DFT results

Formula, Space group, System, Functional, Remark, Ionization potential [eV], experiment
monoclinic ordered Hf0.5Zr0.5O2, P21/m, "(010) surface plane, 5.4 Å thick", DFT-LDA, -, 5.89, -
ordered Mg0.5Cd0.5S, -, "(11-20) surface slab, around 8 Å thick, {110} surface in the parent cubic setting", DFT (PBEsol), -, 6.30, -
chalcopyrite ZnSiP2, I-42d, "(110) surface plane, 7.6 Å thick", DFT (r2SCAN), -, 5.76, -
monoclinic ordered Hf0.75Zr0.25Se2, P2/m, "isolated sheet, 1 monolayer", r2SCAN+rVV10, -, 5.83, -
hexagonal Ga3PAs2, P63mc, "(10-10) surface plane, 3.4 Å thick", DFT (PBEsol), -, 5.32, -
Cu2O, Pn-3m, "(111) surface, 7.3 Å film", DFT (r2SCAN), -, 4.86, "ionisation energy = 5.78 eV ((111) face, 90 K, 6 eV laser photoemission)"
trigonal GaIn2SbAs2, P3m1, "(11-20) surface plane, 8.8 Å thick", revPBE+D3(BJ), -, 4.70, -
Janus PtSSe, P3m1, "sheet, 3 layers", vdW-DF-C09, doubtful, 4.53, -
Sr2NF, -, "(11-20) surface slab, around 8 Å thick, {110} surface in the parent cubic setting", DFT (PBE), -, 2.41, -
GaAlNAs, P3m1, "(11-20) surface, 3.6 Å film", DFT (PBE), -, 5.34, -
perovskite NaSbO3, -, "(100) surface plane, 5.5 Å thick", DFT (r2SCAN), -, 6.35, -
trigonal ZnSiN2, P3m1, "(11-20) surface plane, 7.7 Å thick", DFT (PBE), -, 5.20, -